| crystal | space group | case | theory | remark | result | measured |
|---|---|---|---|---|---|---|
| AuRu(PO$_4$)$_2$ | P-1 | - | r2SCAN and HSE06 | - | max. polar LO freq. 1186 1/cm | - |
| CaLa4Cu6S10 | P-1 | - | r2SCAN with spin–orbit coupling | - | intrinsic σ/τ along the most conductive axis at 900 K 0.00014 ×10¹⁸ per Ω m s; second-highest principal conductivity over scattering time at 900 K without doping 0.00013 ×10¹⁸ per Ω m s; undoped σ/τ along the least conducting axis at 900 K 0.00011 ×10¹⁸ per Ω m s | - |
| Sr3SiO | Pnma | - | r2SCAN | - | Fröhlich coupling constant α$_h$ 0.52; electron polaron coupling constant α 0.45 | - |
| Y$_3$ScS$_6$ | P2$_1$/m | at T = 600 K | r2SCAN | - | lattice thermal conductivity along the a axis 1.6 W m⁻¹ K⁻¹; lattice thermal conductivity κ$_l$ in the b direction 2.3 W m⁻¹ K⁻¹; lattice thermal conductivity along the c axis 1.6 W m⁻¹ K⁻¹ | - |
| Ac$_4$O$_2$S$_3$F$_2$ | P-3m1 | - | r2SCAN | - | average phonon frequency of the Ac atoms 100 1/cm; average phonon frequency of the O atoms 323 1/cm; average phonon frequency of the S atoms 202 1/cm; average phonon frequency of the F atoms 275 1/cm | - |
| AsS$_2$ | C2 | - | r2SCAN+rVV10 and r2SCAN | - | C11 101 GPa; C12 22.6 GPa; C13 13.9 GPa; C22 27.7 GPa; C23 5.4 GPa; C33 22.9 GPa | - |
| MgWO$_4$ | P2/c | CB electrons | HSE06 with spin–orbit coupling | - | Seebeck coefficient S at T = 900 K and doping concentration 1e+18 cm⁻³ -782 μV K⁻¹; Seebeck coefficient S at T = 900 K and doping concentration 1e+19 cm⁻³ -583 μV K⁻¹; Seebeck coefficient S at T = 900 K and doping concentration 1e+20 cm⁻³ -386 μV K⁻¹; Seebeck coefficient S at T = 900 K and doping concentration 1e+21 cm⁻³ -192 μV K⁻¹ | - |
| LuBi$_2$O$_4$Cl | P4/mmm | free holes | HSE06 with spin–orbit coupling | - | Seebeck coefficient S at T = 900 K and doping concentration 1e+18 cm⁻³ 736 μV K⁻¹; Seebeck coefficient S at T = 900 K and doping concentration 1e+19 cm⁻³ 538 μV K⁻¹; Seebeck coefficient S at T = 900 K and doping concentration 1e+20 cm⁻³ 342 μV K⁻¹; Seebeck coefficient S at T = 900 K and doping concentration 1e+21 cm⁻³ 165 μV K⁻¹ | - |
| TlMoO$_2$(PO$_4$) | Fddd | - | r2SCAN | - | avg. on-site spring constant k of Tl 23 N/m; avg. on-site spring constant k of Mo 763 N/m; avg. on-site spring constant k of P 965 N/m; avg. on-site spring constant k of O 321 N/m | - |
| Zr3AlC2 MAX phase | P63/mmc | - | r2SCAN | - | average linear thermal expansion coefficient at 100 K 3.5 ppm/°C; average linear thermal expansion coefficient at 200 K 5.8 ppm/°C; average linear thermal expansion coefficient at 300 K 6.8 ppm/°C; average linear thermal expansion coefficient at 400 K 7.3 ppm/°C; average linear thermal expansion coefficient at 500 K 7.6 ppm/°C; average linear thermal expansion coefficient at 700 K 7.8 ppm/°C | linear thermal expansion coefficient = 9.5 10⁻⁶/K (polycrystal, along c, 298 to 673 K, variable-temperature XRD) |
| MnRhSe$_2$ | Pmm2 | at T = 300 K | r2SCAN+rVV10 | - | force from third-order IFCs as % of that from second-order IFCs at classical thermal displacements 25; percent 4-phonon contribution to τ⁻¹ of heat-carrying phonons 11; wave-like tunneling share of κ$_L$ in percent 3 | - |
| beta-Zn$_2$P$_2$O$_7$ | C2/m | free holes | HSE06 with spin–orbit coupling | - | Seebeck coefficient S at T = 900 K and doping concentration 1e+18 cm⁻³ 710 μV K⁻¹; Seebeck coefficient S at T = 900 K and doping concentration 1e+19 cm⁻³ 512 μV K⁻¹; Seebeck coefficient S at T = 900 K and doping concentration 1e+20 cm⁻³ 316 μV K⁻¹; Seebeck coefficient S at T = 900 K and doping concentration 1e+21 cm⁻³ 141 μV K⁻¹ | - |
| PbPo | Fm-3m | at T = 300 K | r2SCAN+rVV10 | - | force from third-order IFCs as % of that from second-order IFCs at classical thermal displacements 29; percent 4-phonon contribution to τ⁻¹ of heat-carrying phonons 21; wave-like tunneling share of κ$_L$ in percent 6 | - |
| Hg$_2$ZnTe$_3$ | Cc | - | r2SCAN with spin–orbit coupling | The undoped crystal's own electrons and holes change the coefficient by 10 μV/K or more up to 10¹⁹ per cm³ at 300 K, up to 10¹⁹ at 600 K and up to 10²⁰ at 900 K, and the second set's often at heavier doping and lower temperature too. Those values, of which some even have their sign reversed, hang on the gap, and on giving electrons and holes the same relaxation time. r2SCAN usually makes a gap too narrow. HSE06 gives these bands a gap of 0.38 eV | undoped thermopower S at 300 K with relaxation time inversely proportional to the DOS -24 μV K⁻¹; undoped thermopower S at 600 K with relaxation time inversely proportional to the DOS -7 μV K⁻¹; undoped thermopower S at 900 K with relaxation time inversely proportional to the DOS -10 μV K⁻¹ | - |
| BaSn$_3$O$_4$ | P-62c | free holes | r2SCAN with spin–orbit coupling | - | Seebeck coefficient S at T = 300 K and doping concentration 1e+18 cm⁻³ 567 μV K⁻¹; Seebeck coefficient S at T = 300 K and doping concentration 1e+19 cm⁻³ 369 μV K⁻¹; Seebeck coefficient S at T = 300 K and doping concentration 1e+20 cm⁻³ 180 μV K⁻¹; Seebeck coefficient S at T = 300 K and doping concentration 1e+21 cm⁻³ 48 μV K⁻¹ | - |
| ScAlTeO$_6$ | P-31c | free holes | HSE06 with spin–orbit coupling | - | Seebeck coefficient S at T = 600 K and doping concentration 1e+18 cm⁻³ 841 μV K⁻¹; Seebeck coefficient S at T = 600 K and doping concentration 1e+19 cm⁻³ 643 μV K⁻¹; Seebeck coefficient S at T = 600 K and doping concentration 1e+20 cm⁻³ 445 μV K⁻¹; Seebeck coefficient S at T = 600 K and doping concentration 1e+21 cm⁻³ 250 μV K⁻¹ | - |